Calculated properties

[LDA] LiBaAs [P-6m2]: elastic constant C33 = 85.99 GPa, elastic constant C44 = 19.84 GPa, Poisson's ratio (Hill average) = 0.237, longitudinal speed of sound in a polycrystal = 3.985 km/s, transverse speed of sound in a polycrystal = 2.340 km/s, elastic Debye temperature = 262.4 K
[PBEsol] Rb2CdI3Cl [Immm]: elastic Debye temperature = 107.7 K
[PBEsol] Sr₂PdGa₃ [P-6m2]: volume = 24.4 Å³/atom
[PBEsol] Ir₂Si [P-62m]: energy of formation = -0.34 eV/atom
[r2SCAN] ordered CdSe₀.₅Te₀.₅ [P3m1]: calculated band gap = 0.67 eV
[HSE06] K₂CaCl₄ [C2/m]: calculated band gap = 6.37 eV
[r2SCAN] ordered ScTe₀.₅Se₁.₅ [P1], (010)-plane biaxial strain: -4.5%, cell clamped out of plane: energy relative to the unstrained cell = 37.02 meV/atom, mean in-plane stress, positive in tension = -5.655 GPa
[rev-vdW-DF2] SnC [P42/mnm], -0.5% uniaxial strain along [001]: energy relative to the unstrained cell = 0.335 meV/atom, uniaxial stress, positive in tension = -1.178 GPa
[BEEF-vdW] VPt₅ [Cmmm]: density of states within about 0.2 eV of the Fermi level = 1.217 states/eV per atom, spin polarisation near the Fermi level = 26.58 %, largest spin moment on one atom = 0.901 μB
[r2SCAN] Mg₆ZnO₇ [Immm]: hole mass (harmonic mean over directions) = 2.169 m_e
[LAK] cubic perovskite BaFeO₃, -1.2% (111) biaxial strain: density of states within about 0.2 eV of the Fermi level = 0.152 states/eV per atom, spin polarisation near the Fermi level = 61.73 %, largest spin moment on one atom = 3.594 μB, energy relative to the unstrained cell = 4.575 meV/atom, mean in-plane stress, positive in tension = -4.374 GPa
[PET-MAD-S 1.6+D3(BJ) (machine-learned potential)] half-Heusler ScRhTe, +1.5% (001) biaxial strain: energy relative to the unstrained cell = 5.135 meV/atom, mean in-plane stress, positive in tension = 2.660 GPa
[PBEsol] LaPtC₂ [Amm2]: energy of formation = -0.29 eV/atom
[PBEsol] RbCdAlBr₆ [P312]: mean electron mass = 0.37 m_e
[r2SCAN+D3(BJ)] 1T-niobium ditelluride, at 2 GPa (remark: without LO-TO splitting): top optical phonon = 268 cm-1; vs observed: NbTe2 (monoclinic distorted 1T, C2/m) at ambient pressure: highest zone-centre phonon 254.1 cm⁻¹ (Raman spectroscopy)
[PBEsol] LiAgF2 [R-3m]: volume = 11.7 Å³/atom
[r2SCAN] Sr2Zn3Al [P-6m2]: resistivity times mean free path, ρλ (along c) = 16.44 10⁻¹⁶ Ω m²
[r2SCAN] ordered SnS₀.₄Te₀.₆ [Cm], (001)-plane biaxial strain: +2%, cell clamped out of plane: energy relative to the unstrained cell = -1.556 meV/atom, mean in-plane stress, positive in tension = 1.187 GPa
[PET-MAD-S 1.6+D3(BJ) (machine-learned potential)] Rn [P6₃/mmc], at 3 GPa: volume = 48.2 Å³/atom
[r2SCAN] ordered Al₀.₅In₁.₅O₃ [R3]: density = 6.735 g/cm³, mean distance to the nearest neighbour = 1.994 Å, lattice constant a = 5.327 Å, lattice constant c = 14.07 Å, mean distance from the Al site to its 6 nearest neighbours = 1.948 Å
[HSE06] NaRbZnS₂ [P3m1]: mean electron mass = 0.25 m_e
[r2SCAN] La2Ni8AlSi [Immm]: density = 7.723 g/cm³, mean distance to the nearest neighbour = 2.475 Å, lattice constant a = 5.190 Å, lattice constant b = 7.991 Å, lattice constant c = 8.321 Å, mean distance from the Al site to its 8 nearest neighbours = 2.460 Å
[HSE06] Ti₂VSi₂ [P4/mbm], -0.5% uniaxial strain parallel to [110]: density of states within about 0.2 eV of the Fermi level = 0.344 states/eV per atom, energy relative to the unstrained cell = 0.326 meV/atom, uniaxial stress, positive in tension = -1.474 GPa
[SG4] Cs₂K₂GaI₅ [C2]: hole mass (harmonic mean over directions) = 1.576 m_e